DFT results

PBEsol predicts that TiZrBa2O6 in Fm-3m, no. 225 has an average volume per atom of 13.8 Å3/atom.

Measurements on PbO (P4/nmm) find a volume of 19.88 Å³/atom (300 K, diffraction). LDA predicts that alpha-PbO has an average volume per atom of 18.9 Å3/atom.

r2SCAN gives NbHf2TiC4 in C2/m, no. 12 (-0.8% biaxial strain in the (100) plane) an average volume per atom of 11.4 Å3/atom.

r2SCAN predicts that TiGe in F-43m, no. 216 has an average volume per atom of 24.7 Å3/atom.